First-principles data

PBEsol gives fluorite-type In<sub>2</sub>Pt a density of states within about 0.2 eV of the Fermi level of 0.379 states/eV per atom and a mean Fermi velocity of 11.38 10⁵ m/s.
PBEsol gives Ga<sub>5</sub>Cd<sub>3</sub> (space group Pmm2) a density of states within about 0.2 eV of the Fermi level of 0.358 states/eV per atom.
PBE gives RhRu (space group P3m1) a density of states within about 0.2 eV of the Fermi level of 1.079 states/eV per atom.
LAK gives dinickel germanide (space group P6<sub>3</sub>/mmc) (at 6 GPa) a density of states within about 0.2 eV of the Fermi level of 0.545 states/eV per atom.
r2SCAN gives a 2D sheet of ReMo<sub>2</sub>S<sub>5</sub>Se (remark: doubtful) a density of states within about 0.2 eV of the Fermi level of 0.348 states/eV per atom.
r2SCAN predicts that lanthanum iron oxide (space group Pm-3m) has a density of states within about 0.2 eV of the Fermi level of 0.320 states/eV per atom, a spin polarisation near the Fermi level of -42.02 % and a largest spin moment on one atom of 3.382 μB. In the lab, LaFeO3 (orthorhombic perovskite, Pnma) shows an ordered moment of 4.6 μB (for Fe).
r2SCAN gives TaBiPb<sub>2</sub>O<sub>6</sub> (space group P4/mmm) a density of states within about 0.2 eV of the Fermi level of 0.160 states/eV per atom.
PBEsol predicts that ordered Ta<sub>0.5</sub>Nb<sub>0.5</sub>Co<sub>3</sub> (space group P4/mmm) (+2.4% uniaxial strain along [001]) has a density of states within about 0.2 eV of the Fermi level of 1.073 states/eV per atom.